Calculated properties

- rock-salt CaSe (#225), -2% biaxial strain in the (001) plane: DFT-PBEsol (remark: without LO-TO splitting) highest optical phonon frequency at Γ 208 1/cm [measured: unstrained CaSe (Fm-3m): highest zone-centre phonon = 168 cm⁻¹ (single crystal, infrared reflection)]
- NbAs (P63/mmc): DFT-PBEsol (remark: without LO-TO splitting) highest optical phonon frequency at Γ 257 1/cm [measured: NbAs (non-centrosymmetric body-centred tetragonal (NbAs type), I41md): highest zone-centre phonon = 268.2 cm⁻¹ (single crystal, 300 K, polarized micro-Raman)]
- HfCo2Si2 (I4/mmm): DFT-PBEsol (remark: without LO-TO splitting) highest optical phonon frequency at Γ 536 1/cm
- zinc-blende BeSe (F-43m), at 4 GPa: DFT (LDA) (remark: without LO-TO splitting) highest optical phonon frequency at Γ 552 1/cm [measured: BeSe (F-43m): highest zone-centre phonon = 501 cm⁻¹ (film, Raman scattering)]
- HfGeO4 (I41/a): DFT-PBEsol (remark: without LO-TO splitting) highest optical phonon frequency at Γ 773 1/cm
- TiTaNbAl5 (P4/mmm): PET-OMAD-S (machine-learned potential) (remark: without LO-TO splitting) highest optical phonon frequency at Γ 321 1/cm
- W3Ag (Pm-3m): EAM (force field) (remark: without LO-TO splitting) highest optical phonon frequency at Γ 185 1/cm
- ordered Hf$_{0.5}$Ti$_{0.5}$N (#160): PET-MAD-S 1.6 (machine-learned potential) (remark: without LO-TO splitting) highest optical phonon frequency at Γ 531 1/cm
- N1 Ru1 W1 (#129): PET-MAD-S 1.6 (machine-learned potential) (remark: without LO-TO splitting) highest optical phonon frequency at Γ 684 1/cm
- rock-salt NaBr (#225), -1% uniaxial strain along [001]: DFT-PBEsol (remark: without LO-TO splitting) highest optical phonon frequency at Γ 150 1/cm [measured: NaBr (Fm-3m): highest zone-centre phonon = 135 cm⁻¹ (film, far-infrared transmission)]
- C49 HfSi$_2$ (#63): DFT-PBEsol (remark: without LO-TO splitting) highest optical phonon frequency at Γ 447 1/cm
- half-Heusler ZrNiSn: PET-MAD-S 1.6 (machine-learned potential) (remark: without LO-TO splitting) highest optical phonon frequency at Γ 221 1/cm
- BaB2H2 (P-3m1): DFT-PBEsol (remark: without LO-TO splitting) highest optical phonon frequency at Γ 2392 1/cm
- zinc-blende ZnS, +2.4% biaxial strain in the (001) plane, other dimensions held: DFT (LDA) (remark: without LO-TO splitting) highest optical phonon frequency at Γ 272 1/cm [measured: unstrained ZnS (F-43m): highest zone-centre phonon = 276.9 cm⁻¹ (inelastic neutron scattering at room temperature)]
- Ga1 H1 Sn1 Sr1 (#156), +0.8% biaxial strain in the (0001) plane: MACE-MPA-0 (machine-learned potential) (remark: without LO-TO splitting) highest optical phonon frequency at Γ 1137 1/cm
- alpha-GeTe (#160): PET-OMAD-S (machine-learned potential) (remark: without LO-TO splitting) highest optical phonon frequency at Γ 108 1/cm [measured: highest zone-centre phonon = 123 cm⁻¹ (Raman)]